Calculated properties

Formula; Space group; Case; Theory; Result; expt.
ZnFeAuSe3; Cm; -; r²SCAN+rVV10; "largest site-resolved magnetic moment 3.31 Bohr magnetons; spontaneous magnetization 0.00 T; energy of the lowest non-ferromagnetic order relative to the ferromagnetic state -323 meV per magnetic atom"; -
tetragonal FeRhAl₂; I4/mmm, no. 139; double counting: fixed, bands: r2scan, kelvin: 600; r²SCAN+DMFT at 600 K with a fixed double counting, paramagnetic; "energy gap from paramagnetic DMFT 0.0 eV; largest long-lived local moment along one axis in paramagnetic DMFT 0.56 Bohr magnetons; largest DMFT instantaneous on-site magnetic moment (z component) 1.67 Bohr magnetons"; -
monoclinic PdInF₅; P2₁/c, no. 14; -; r²SCAN; net magnetization 0.0 μ_B/atom; -
orthorhombic NiPd₃Cu₂; Cmmm, no. 65; -; GGA-PBEsol; formation energy from the elements 0.0 eV/atom; -
orthorhombic CaF₂ (calcium fluoride); Pnma, no. 62; -; AFQMC on the volume (with the RPA's size correction); "equilibrium volume V0 from auxiliary-field QMC 12.37 A^3/atom; ΔV/V (AFQMC − DFT) 0.8 %; auxiliary-field QMC bulk modulus B 81 GPa"; "bulk modulus 74.5 GPa (PbCl2 type); CaF2 (Fm-3m): volume 13.58 Å³/atom (diffraction)"
monoclinic KNaHgGe; P2₁/m, no. 11; (001) surface plane; r²SCAN+rVV10; surface energy σ 0.4 J/m2; -
rhombohedral Fe₃CoGe₄; R3, no. 146; -; r²SCAN; "ρ_calc 8.47 g/cm3; energy above the lowest-energy combination of other phases 161 meV atom⁻¹; cohesive energy of the solid 4.20 eV/atom; electronic DOS g(EF) 0.38 per eV per atom"; -
tetragonal CrB₂ (chromium diboride); I4₁/amd, no. 141; -; r²SCAN; "largest site-resolved magnetic moment 1.95 Bohr magnetons; spontaneous magnetization 0.98 T; magnitude of the spin polarization at the Fermi level 76 %; energy of the lowest non-ferromagnetic order relative to the ferromagnetic state 5 meV per magnetic atom"; CrB2 (hexagonal C32 (AlB2-type), P6/mmm): ordered moment 0.5 μB (single crystal, for Cr, neutron scattering)